DFT results

Compound & Symmetry & System & Theory & Remark & Result & measured \\
\hline
Mg2SnSiP4 & I-4 & - & DD-RSH-CAM with spin-orbit coupling & - & theoretical band gap E$_g$ 2.49 eV & - \\
B20 ruthenium monosilicide & - & - & DFT-r2SCAN & - & r2SCAN-BTE phonon thermal conductivity at 300 K, maximised over all directions 16.03 W m⁻¹ K⁻¹; fraction of bulk lattice thermal conductivity retained at a grain size of 50 nm at 300 K (r2SCAN) 46 % & - \\
Cu2CdSiTeS3 & Pmn21 & - & DFT-r2SCAN & - & theoretical band gap E$_g$ 0.91 eV & - \\
AgBi$_4$Te$_7$ & P$\bar{3}$m1 & - & HSE06+D3 & - & volume per atom 30.4 Å³ per atom & - \\
AuSn$_5$Se$_4$ & I4/mmm & - & r2SCAN+rVV10 & - & volume per atom 25.6 Å³ per atom & - \\
AgBC4N4 & P-43m & - & DFT-HSE06 & - & theoretical band gap E$_g$ 5.94 eV & - \\
double perovskite Ca$_2$ScSbO$_6$ & - & temperature: 300, mass of: Ca, mass: 87.6 & Boltzmann equation in the hybrid HSE06, with Ca's mass set to 87.6 & - & direction-averaged lattice thermal conductivity κ$_{lat}$ at 300 K from the HSE06 phonon BTE with one element's atomic mass altered 5.28 W m⁻¹ K⁻¹; largest eigenvalue of the κ$_l$ tensor at 300 K (Peierls–Boltzmann equation, HSE06, mass of one species rescaled) 5.57 W m⁻¹ K⁻¹; lattice thermal conductivity along the least conductive direction at 300 K (BTE, HSE06, atomic mass of one element changed) 5.09 W m⁻¹ K⁻¹; lattice thermal conductivity anisotropy ratio κ$_{max}$/κ$_{min}$ at 300 K (BTE, HSE06, one element's mass changed) 1.09; mean lattice thermal conductivity κ$_l$ at 300 K from HSE06 Boltzmann transport, with all elements monoisotopic and one assigned a different mass 5.31 W m⁻¹ K⁻¹; HSE06-BTE average phonon linewidth normalized by frequency at 300 K with mass substitution on one element 2.30 % & - \\
Ga7AlSb8 & F-43m & (100) surface & r2SCAN+rVV10 & - & E$_{surf}$ 0.87 J/m2 & - \\
α-niobium dioxide & - & - & G0W0 with spin-orbit coupling & - & theoretical band gap E$_g$ 1.25 eV & band gap 0.88 eV \\
CuSbS$_3$ & R$\bar{3}$ & - & DFT-r2SCAN & - & ion-clamped dielectric constant (r²SCAN) 11.82 & - \\
Ruddlesden-Popper Sr2TiO4 & I4/mmm & gap: own & r2SCAN with the gap of HSE06, with independent particles & - & maximum principal long-wavelength index of refraction 2.07; Wemple–DiDomenico oscillator energy 8.2 eV & - \\
BeHgSn$_2$As$_4$ & I$\bar{4}$2m & temperature: 300 & Boltzmann equation in PBEsol & without scattering by electrons & average lattice thermal conductivity at 300 K from the Boltzmann transport equation (PBEsol) 6.04 W m⁻¹ K⁻¹; smallest principal value of the PBEsol BTE lattice thermal conductivity tensor at 300 K 4.86 W m⁻¹ K⁻¹; lattice thermal conductivity anisotropy κ$_{max}$/κ$_{min}$ at 300 K (PBEsol, BTE) 1.37 & - \\
Zr4AlC3 & P63/mmc & - & DFT-r2SCAN & - & volume per atom 15.3 Å³ per atom & - \\
Na$_2$Tl$_4$Pb$_3$ & C2/m & - & DFT-r2SCAN & - & net spin moment 0.00 μB per atom & - \\
Sc$_2$CO & R$\bar{3}$m & - & r2SCAN+rVV10 & - & theoretical density 4.12 g/cm³; signed distance to the hull of all other phases (positive above) 22 meV per atom; cohesive energy per atom 6.92 eV/atom; DOS(E$_F$) 0.03 per eV per atom & - \\
Cs$_2$SiS$_3$ & C2/m & - & ensemble Monte Carlo (on r2SCAN's valleys corrected by HSE06) & - & Monte Carlo electron mobility along the field 12 cm² V⁻¹ s⁻¹; average carrier energy for electrons under a 100 kV/cm applied field 0.045 eV; average electron velocity over the first 50 nm at 100 kV/cm 0.111 10⁷ cm/s; v$_{drift}$ (electrons, F = 100 kV/cm) 0.11 10⁷ cm/s & - \\
TiNb$_3$O$_6$ & R$\bar{3}$ & - & r2SCAN+U & - & modulus of rigidity (G) 79 GPa; elastic modulus 204 GPa & - \\
Zn$_3$BeS$_4$ & I$\bar{4}$2m & temperature: 300 & DFT-r2SCAN & - & r2SCAN-BTE phonon thermal conductivity at 300 K, maximised over all directions 19.75 W m⁻¹ K⁻¹; average LTC at 300 K excluding isotope scattering, from r2SCAN Boltzmann transport calculations 20.17 W m⁻¹ K⁻¹; r2SCAN BTE 4ph share of heat-carrying phonon scattering at T = 300 K 8.9 %; phonon mean free path at 50% cumulative lattice thermal conductivity at 300 K (BTE, r2SCAN) 248.2 nm; κ$_L$ along a at 300 K (BTE, r2SCAN) 18.58 W m⁻¹ K⁻¹; b-axis lattice thermal conductivity at 300 K from the Boltzmann transport equation with r2SCAN 18.58 W m⁻¹ K⁻¹ & - \\
Al$_2$PbTe & I$\bar{4}$2d & - & HSE06+D3 & - & theoretical direct band gap 1.29 eV; theoretical band gap with SOC 0.94 eV; theoretical density 5.45 g/cm³; signed distance to the hull of all other phases (positive above) 259 meV per atom & - \\
TiNbC2 & R-3m & - & r2SCAN with the coupling to phonons & - & r2SCAN electronic specific heat coefficient γ, including any spin-orbit correction 4.49 mJ/(mol K²) & - \\
MnCo$_3$Ga$_4$ & Cm & gap: HSE06 & r2SCAN, with independent particles & - & thickness needed to block 193 nm light to OD 3 40 nm; optical constant n of the film at a wavelength of 193 nm 1.74; 193 nm k value of the film 2.67 & - \\
zinc-blende AlP & F-43m & - & DFT-HSE06 & - & theoretical direct band gap 4.20 eV & smallest direct gap 3.62 eV (experimental value from Madelung's handbook) \\
Bi2AsTe & R-3m & - & isotropic Eliashberg theory in PBEsol, with spin-orbit coupling & - & superconducting critical temperature T$_c$ (isotropic Migdal–Eliashberg, SOC included) 3.9 K & - \\
TiAlGe & Cmcm & - & anisotropic Eliashberg theory in r2SCAN & - & Tc within anisotropic Migdal-Eliashberg theory at the r2SCAN level 0.0 K & - \\
A15 Zr$_3$Sn & - & - & DFT-r2SCAN & - & volume per atom 22.4 Å³ per atom & volume 22.31 Å³/atom (diffraction) \\
InWO$_4$ & C2/m & - & DFT-r2SCAN & - & volume per atom 11.9 Å³ per atom & - \\
Hf$_2$ON$_2$ & P1 & - & DFT-HSE06 & - & volume per atom 12.7 Å³ per atom & - \\
Ba$_5$Mo$_2$N$_7$ & P$\bar{1}$ & - & TASK & - & theoretical band gap E$_g$ 1.52 eV & - \\
sodium cerium molybdate (NaCeMo$_2$O$_8$) & I$\bar{4}$ & - & r2SCAN+U & - & bulk modulus 72 GPa & - \\
YBi3O6 & R-3 & (14-50) surface & DFT-r2SCAN & - & E$_{surf}$ 0.42 J/m2 & - \\
MgTi$_2$O$_4$ & Cmcm & - & r2SCAN+rVV10 & - & formation enthalpy -3.13 eV/atom & - \\
Ho$_2$HgPb$_3$ (115) & Amm2 & - & DFT-r2SCAN & - & E$_{surf}$ 0.73 J/m2 & - \\